Calculated properties

| formula | symmetry | system | theory | theoretical minimum vertical band gap [eV] | measured |
|---|---|---|---|---|---|
| TiGeO4 | P-4m2 | at 8 GPa | DFT-HSE06 | 3.694 | - |
| Ga5AlN6 | Cm | +1.6% biaxial strain in the (010) plane | HSE06@PBE | 3.073 | - |
| 2H-gallium(III) antimonide | - | at 2 GPa | DFT-r2SCAN | 0.487 | GaSb (P63mc): band gap = 0.84 eV (nanostructure, monochromated valence EELS onset) |
| ordered HTa0.5Nb0.5O3 | R3 | - | PBE0@PBE | 5.450 | - |
| SnSi2O6 | C2 | -2% uniaxial strain along [100] | DFT (LDA) | 3.544 | - |
| Li2BiNbO6 | R-3 | -0.5% biaxial strain in the (0001) plane | DFT-r2SCAN | 1.834 | - |
| potassium fluoride (KF) | Fm-3m | -1% uniaxial strain along [001] | GW (G0W0 from LDA) | 10.22 | unstrained KF (Fm-3m): band gap = 10.9 eV |
| cubic barium metatitanate | - | +2.4% biaxial strain in the (001) plane | B3LYP | 3.329 | unstrained BaTiO3 (Pm-3m): band gap = 3.41 eV (thermal gap from high-temperature equilibrium conductivity (above 600 C), conductivity minimum vs PO2) |